Computed values

Q: What does HSE06+D3 give for Fe3Al2Si3O12 [No. 230] (remark: D3 may have made this false)?
A: The theoretical E_g^dir is 3.86 eV.

Q: What does B3LYP give for the neodymium telluride Nd2Te3 [No. 62] (using the r2SCAN-rVV10 relaxed structure) (remark: 4f levels left out)?
A: The theoretical E_g^dir is 0.89 eV.
Measurements on Nd2Te3 (Th3P4 type, I-43d) find a band gap of 0.6 eV.

Q: What does LAK give for AgIO3 [No. 29]?
A: The theoretical E_g^dir is 2.98 eV.
In experiments on it, the band gap is 3.4 eV (approximate value).

Q: What does HSE06 give for InAlP2 [I-42d]?
A: The theoretical E_g^dir is 2.35 eV.
In the lab, Al0.5In0.5P (alloy, F-43m) shows a smallest direct gap of 2.69 eV (film, 5 K).

Q: What does HSEsol give for cubic perovskite BaZrO3?
A: The theoretical E_g^dir is 4.94 eV.
As measured, BaZrO3 (Pm-3m) has a smallest direct gap of 4.89 eV (cubic perovskite, UV-visible transmittance).

Q: What does PBE+D3 give for Ruddlesden-Popper Ba2ZrS4?
A: The theoretical E_g^dir is 0.70 eV.

Task: estimate the r²SCAN+rVV10 result for CsGeI3 [No. 160].
Answer: theoretical E_g^dir 0.83 eV
When it is measured, the band gap is 1.6 eV.

Q: What does HSE06+D3 give for alpha-Bi2O2(SeO3) [Aem2]?
A: The theoretical E_g^dir is 4.13 eV.

Task: estimate the PBE0 result for the cesium silver bismuth bromide Cs2AgBiBr6 [No. 225].
Answer: theoretical E_g^dir 3.89 eV
Experimentally, Cs2AgBiBr6 (Fm-3m) has a smallest direct gap of 2.5 eV (film, optical absorption).

Task: estimate the HSEsol result for the europium tungsten oxide Eu2W3O12 [No. 15].
Answer: theoretical E_g^dir 3.45 eV

Task: estimate the r²SCANh result for A-type Pr2O3 [No. 164] (remark: 4f levels left out).
Answer: theoretical E_g^dir 5.32 eV

Task: estimate the PBE0 result for grossite (CaAl4O7).
Answer: theoretical E_g^dir 6.56 eV

Q: What does PBEsol give for In4(P2S6)3 [No. 14]?
A: The theoretical E_g^dir is 1.54 eV.

Q: What does HSEsol give for BaSi2O5 [Pnma]?
A: The theoretical E_g^dir is 6.75 eV.

Task: estimate the G0W0@r²SCAN result for Ag2CrO4 [Pnma] (on the r2SCAN structure).
Answer: theoretical E_g^dir 2.37 eV

Q: What does vdW-DF-cx give for Bi2Ga4O9 [Pbam]?
A: The theoretical E_g^dir is 2.87 eV.
As measured, Bi2Ga4O9 (Pbam) has a band gap of 2.75 eV (powder).

Q: What does LAK give for marcasite-type OsP2?
A: The theoretical E_g^dir is 1.10 eV.

Q: What does MS2 give for the magnesium silicide Mg2Si [No. 225]?
A: The theoretical E_g^dir is 2.44 eV.
In the lab, it shows a smallest direct gap of 2.17 eV (roughly, at 77 K, by reflectivity).

Task: estimate the r²SCAN0 result for CsSmGeSe4 [No. 19] (remark: 4f levels left out).
Answer: theoretical E_g^dir 3.63 eV
When CsSmGeSe4 (P212121) is measured, the band gap is 2.2 eV.

Q: What does HSE06+D3 give for ferroelectric LiTaO3?
A: The theoretical E_g^dir is 5.56 eV.
As measured, it has a smallest direct gap of 4.9 eV (298 K).

Q: What does PBE give for calcite-type GaBO3 [No. 167]?
A: The theoretical E_g^dir is 3.78 eV.

Q: What does B3LYP give for SrGeO3 [No. 221]?
A: The theoretical E_g^dir is 2.54 eV.
As measured, it has a smallest direct gap of 3.5 eV (cubic perovskite).

Task: estimate the r²SCAN, corrected for spin-orbit coupling result for Sn2P2Se6 [P21/c] (remark: it relaxed far from the starting structure).
Answer: theoretical E_g^dir 1.64 eV
Experimentally, it has a band gap of 1.73 eV (single crystal).

Q: What does r2SCAN give for defect pyrochlore AgSbO3?
A: The theoretical E_g^dir is 0.95 eV.
Experiment gives AgSbO3 (Fd-3m) an optical gap of 2.3 eV (at room temperature, by spectroscopic ellipsometry, on a polished pressed pellet).

Q: What does r²SCAN+D3 give for Mg7Si4O14(OH)2 [C2]?
A: The theoretical E_g^dir is 5.45 eV.

Task: estimate the r2SCAN result for LiYF4 [I41/a].
Answer: theoretical E_g^dir 8.93 eV
Experiment gives LiYF4 (I41/a) a band gap of 10.0 eV (scheelite).

Task: estimate the QSGW result for Na2Ga2GeS6 [No. 43] (at the r2SCAN geometry).
Answer: theoretical E_g^dir 5.16 eV
Measurements on it find a band gap of 3.1 eV.

Task: estimate the HSE06+D3 result for the thallium bismuth sulfide TlBiS2 [No. 166].
Answer: theoretical E_g^dir 0.74 eV
Measurements on it find a band gap of 0.4 eV.

Task: estimate the r²SCAN0 result for Na3Sn2ClF6 [No. 167].
Answer: theoretical E_g^dir 5.47 eV

Task: estimate the r²SCAN0 result for Rb4Ge(P2Se6)2 [Pca21] (on the r2SCAN+rVV10 structure).
Answer: theoretical E_g^dir 3.10 eV

Q: What does CAM-B3LYP give for the thallium mercury chloride TlHgCl3 [No. 62] (using the r2SCAN-rVV10 relaxed structure)?
A: The theoretical E_g^dir is 6.25 eV.
In experiments on TlHgCl3 (Pnma), the band gap is 2.74 eV (single crystal, 292 K, optical absorption edge).

Q: What does PBE0 give for the yttrium iron oxide Y3Fe5O12 [No. 230]?
A: The theoretical E_g^dir is 4.11 eV.
In the lab, it shows a band gap of 3.0 eV.